MgPd7Si2 (I4/mmm), H at an interstitial site by r2SCAN meta-GGA => binding energy of one added H atom -0.07 eV, volume that one added H atom takes up 2.4 Å³, change of the cell's net moment with one H atom added 0.00 μB
Y16Hf4N21 (P-4), spin-paired calculation by r2SCAN meta-GGA => density 7.00 g/cm³, cohesive energy 6.54 eV/atom, states at Fermi level 0.07 per eV per atom
Mg3Se2S (Cc), (101)-oriented surface by r2SCAN meta-GGA => surface energy 0.6 J/m2
YPd5Te (P4/mmm) by r2SCAN meta-GGA => volume 18 Å³/atom
Mn2Al13 (P-1) by r2SCAN meta-GGA => volume 16 Å³/atom
Ni6CuAl (P4/mmm), (112)-oriented surface, slab: large by r2SCAN meta-GGA => adsorption energy of CH3 by r2SCAN 0.24 eV
Y8RuSi7O28 (Cm) by r2SCAN0 => volume 13 Å³/atom
Gd2SiO5 (P21/c) by r2SCAN+rVV10 => volume 13 Å³/atom
Bi2Se3 (C2/m), (10-1)-oriented surface by r2SCAN+rVV10 (remark: perhaps lowered by a distortion) => surface energy 0.2 J/m2
MnCoGa (I4mm), spin-paired calculation by r2SCAN meta-GGA => energy of formation 0.2 eV/atom
Fe2(C2H10N2)(SO4)2F2·2H2O (P-1) by HSE06 hybrid DFT => computed least direct gap 4.40 eV
LuNbC2 (R-3m) by r2SCAN, Reuss's bound at 300 K => Reuss bulk modulus at 300 K by r2SCAN 213.6 GPa
CaB4O7 (Pmn21) by r2SCAN meta-GGA => energy of formation -2.8 eV/atom; vs experiment: CaB4O7 (P21/c): formation enthalpy -798.8 kcal/mol (single crystal, 298 K)
KCdGeAs2 (P-1) by r2SCAN meta-GGA => energy of formation -0.4 eV/atom
DyTaC2 (R-3m) by RPA on RPBE's orbitals, for r2SCAN's lowest face => surface energy by the RPA 1.61 J/m²
ScNiB4 (Pbam) by r2SCAN meta-GGA => density 4.66 g/cm³, energy above competing phases -29 meV/atom, cohesive energy 6.18 eV/atom, states at Fermi level 0.30 per eV per atom
Pr2InTe (Cmcm), (010)-oriented surface by r2SCAN+rVV10 => work function 3.5 eV
TaNb2Au (Cmmm) by r2SCAN meta-GGA => shear modulus 59 GPa, Young's modulus 159 GPa
Y2Si3O3N4 (P2_1) by an estimate of Ce³⁺'s light (PBEsol ΔSCF and a learned potential's force constants, scaled to measurement) => estimated energy of Ce³⁺'s 5d-4f emission 2.77 eV
Cu2HgSnTe3S (Cm) by HSE06 with spin-orbit coupling where it matters, at 300 K => density-of-states mass of the holes in HSE06 0.36 mₑ
YCu4Al8 (I4/mmm) by r2SCAN meta-GGA => mean energy of a set of vacancies 0.54 eV
La2NCl (R-3m) by r2SCAN meta-GGA => volume 22 Å³/atom
MgCdSn2P4 (I-4), (110) surface by r2SCAN+rVV10 (remark: about 0.5 eV less on a face of like energy) => semilocal electron affinity 4.19 eV, semilocal ionisation energy 5.54 eV
SrAuGa (P213) by r2SCAN+rVV10 => energy of formation -0.7 eV/atom
BaHf7IrO16 (P1), (2-12)-oriented surface by r2SCAN meta-GGA (remark: may be polar) => surface energy 1.1 J/m2
Sr8Ga16S31 (P1), (10-2)-oriented surface by r2SCAN meta-GGA => surface energy 0.5 J/m2
CuP2 (P2_1/c), spin-paired calculation by r2SCAN meta-GGA => computed least direct gap 1.01 eV
D022 HfAl3 (I4/mmm), (112)-oriented surface by r2SCAN meta-GGA (remark: on (112), O next to Hf, H to Al and Hf) => barrier to splitting adsorbed H2O in r2SCAN 0.55 eV, energy of H2O's fragments side by side in r2SCAN -1.73 eV, transition-state energy for splitting H2O in r2SCAN -0.307 eV
ordered Zr0.5Ti1.5As (I4mm), (001)-oriented surface by the study of adsorption in HSE06 (starting from r2SCAN's structures) => adsorption energy of H by HSE06 -0.686 eV
WC-type ZrS (P-6m2), (20-21)-oriented surface by r2SCAN meta-GGA => surface energy 1.7 J/m2
wolframite InTaO4 by r2SCAN meta-GGA => energy of formation -2.6 eV/atom
Fe2CoB2 (P4/mbm) by r2SCAN meta-GGA => volume 9 Å³/atom